Calculated properties

Cu3TaTe4 (P-43m) by GGA-PBE (remark: without LO-TO splitting) -> highest-frequency Γ mode without LO–TO splitting 217 cm^-1
Sc3CuC4 (Immm, #71) by GGA-PBE -> net magnetization 0.00 μ_B/atom
PbCN2 (C2/m, #12) by r²SCAN+rVV10 -> formation energy per atom 0.04 eV atom⁻¹
AuS (C2/m) by r²SCAN+rVV10 -> formation energy per atom -0.04 eV atom⁻¹
Tc3Al (P63/mmc, #194) by isotropic Eliashberg theory in PBEsol -> isotropic Migdal–Eliashberg critical temperature 14.8 K
Cs2SrCdBr6 (P-3m1, #164) by HSE -> calculated minimum vertical gap between the valence and conduction bands 4.40 eV
CdZnSi2As4 (P2221, #17) by r²SCAN+rVV10 -> formation energy per atom -0.21 eV atom⁻¹
Re2Al (I4/mmm) by r²SCAN -> volume per atom 14.2 Å³ per atom
SrZnSi (P63/mmc) by r²SCAN -> net magnetization 0.00 μ_B/atom
Ca3Hg4Te (R-3m) by r²SCAN -> density 7.87 g/cm³, formation energy with respect to competing phases 49 meV/atom, atomisation energy per atom 2.12 eV atom⁻¹, density of states at the Fermi level 0.31 per eV per atom
Sc2TaMoC4 (P2/m, #10) by r²SCAN -> net magnetization 0.00 μ_B/atom
Si3Cl4F6 (P-1, #2) by HSE -> calculated energy gap 3.15 eV
Ba2Rh2Si2Bi (I4/mmm) by r²SCAN -> net magnetization 0.00 μ_B/atom
La5AcIn2 (I4/mmm, #139) by r²SCAN -> net magnetization 0.00 μ_B/atom
V2O5 (C2/m, #12) by r²SCAN, of the electrons alone, at long wavelengths -> Δn 0.484, n 2.299; vs lab value: V2O5 (Pmmn): refractive index 2.42
BaRh2Ge4S6 (Pbca, #61) by HSE -> calculated energy gap 2.06 eV
SrMo2N2 (P-3m1, #164) by GGA-PBEsol -> logarithmic average phonon frequency ω_log 31.0 meV, London penetration depth λL in the clean limit 109 nm, superconducting coherence length in the clean limit 1147 nm, electron–phonon coupling constant times mean square phonon energy 714 meV²
KSrAs (Pnma, #62) by r²SCAN+rVV10 with independent particles and r²SCAN+rVV10's gap, where absorption reaches 1 per μm -> photon energy at α = 1 × 10⁴ cm⁻¹ 1.96 eV
PbHgSnTe3 (R3m) by derived from perturbation theory for the dielectric response (r²SCAN) -> largest principal refractive index 4.58, average transverse effective charge of lead 4.21 e
ErVO4 (I41/amd, #141) by r²SCAN (remark: without LO-TO splitting) -> highest-frequency Γ mode without LO–TO splitting 924 cm^-1; vs lab value: highest zone-centre phonon 890 cm⁻¹ (Raman)
KSbP2Se6 (P21), start: r²SCAN by GW (G0W0@r²SCAN) -> calculated energy gap 2.95 eV
ScAuBe (Pnma) by a learned potential, at 300 K with vibrations, on a structure that the potential relaxed and DFT didn't -> volume at 300 K from a machine-learned potential including vibrational effects 15.90 Å³ per atom
CsCdBi (P63/mmc, #194) by r²SCAN+rVV10 -> density 5.96 g/cm³, formation energy with respect to competing phases 28 meV/atom, atomisation energy per atom 1.97 eV atom⁻¹, density of states at the Fermi level 0.02 per eV per atom
YThCu4 (Imm2, #44) by r²SCAN -> density 8.63 g/cm³, formation energy with respect to competing phases 4 meV/atom, atomisation energy per atom 4.48 eV atom⁻¹, density of states at the Fermi level 0.74 per eV per atom